{"formula": "rubidium graphite", "sg": "#191", "xc": "PBE", "average volume per atom [A^3/atom]": 13.6}
{"formula": "BiO6Pb2S6Sb3", "sg": "#1", "xc": "r²SCAN", "average volume per atom [A^3/atom]": 19.5}
{"formula": "Cd4Te3Se", "sg": "P-43m", "xc": "Stillinger-Weber (force field)", "average volume per atom [A^3/atom]": 32.3}
{"formula": "Co3Ge2SiTi3", "sg": "#174", "xc": "PBEsol", "average volume per atom [A^3/atom]": 13.0}
{"formula": "CN3Nb4", "sg": "#221", "xc": "PET-OMat-S (machine-learned potential)", "average volume per atom [A^3/atom]": 11.2}
{"formula": "zincblende zinc sulfide", "sg": "#216", "lab value": "volume 20.51 Å³/atom (diffraction)", "xc": "rev-vdW-DF2", "average volume per atom [A^3/atom]": 20.0}
{"formula": "Ni5Pd3Ag2Cu2In4", "sg": "Cm", "xc": "PBEsol", "average volume per atom [A^3/atom]": 14.3}
{"formula": "As2GaIn2Sb", "sg": "#156", "xc": "PET-OMat-S (machine-learned potential)", "average volume per atom [A^3/atom]": 29.9}
{"formula": "ordered Al0.5Ga0.5P", "sg": "#115", "xc": "PBE+D3(BJ)", "average volume per atom [A^3/atom]": 20.5}
{"formula": "HfOs", "sg": "Pm-3m", "lab value": "volume 16.99 Å³/atom (diffraction)", "xc": "PBEsol", "average volume per atom [A^3/atom]": 16.7}
{"formula": "ordered MgSn0.75Si0.25N2", "sg": "#156", "xc": "PBEsol", "average volume per atom [A^3/atom]": 13.1}
{"formula": "Pb2SSe", "sg": "P4/nmm", "xc": "LDA", "average volume per atom [A^3/atom]": 26.9}
{"formula": "CdZnW2O8", "sg": "P2", "xc": "PET-MAD-S 1.6 (machine-learned potential)", "average volume per atom [A^3/atom]": 11.7}
{"formula": "ordered Hf0.75Zr0.25O2", "sg": "#38", "xc": "PBEsol", "average volume per atom [A^3/atom]": 10.9}
{"formula": "CoGa3", "sg": "P42/mnm", "lab value": "volume 15.60 Å³/atom (diffraction)", "xc": "revPBE", "average volume per atom [A^3/atom]": 16.4}
{"formula": "NbWReS6", "sg": "Cm", "xc": "PBE+D3(BJ)", "average volume per atom [A^3/atom]": 17.5}
{"formula": "In5Sn", "sg": "#12", "xc": "PBEsol", "average volume per atom [A^3/atom]": 25.4}
{"formula": "scheelite lutetium orthovanadate", "lab value": "LuVO4 (I41/amd): volume 12.80 Å³/atom (298 K, diffraction)", "xc": "MACE-MPA-0 (machine-learned potential)", "average volume per atom [A^3/atom]": 11.7}
{"formula": "Cl4PbSn", "sg": "#166", "xc": "optB88-vdW", "average volume per atom [A^3/atom]": 28.6}
{"formula": "ordered Sn0.25Si0.75O2", "sg": "#12", "xc": "rigid-ion Morse (force field)", "average volume per atom [A^3/atom]": 9.2}
{"formula": "AsBaFZn", "sg": "#129", "xc": "SevenNet-l3i5 (machine-learned potential)", "average volume per atom [A^3/atom]": 22.3}
{"formula": "SnTaTe4", "sg": "#10", "xc": "PBE+D3(BJ)", "average volume per atom [A^3/atom]": 29.3}
{"formula": "Al2In2OS5", "sg": "#5", "xc": "r²SCAN+D3(BJ)", "average volume per atom [A^3/atom]": 17.7}
{"formula": "C3HfNbTa", "sg": "#44", "xc": "PBEsol", "average volume per atom [A^3/atom]": 11.4}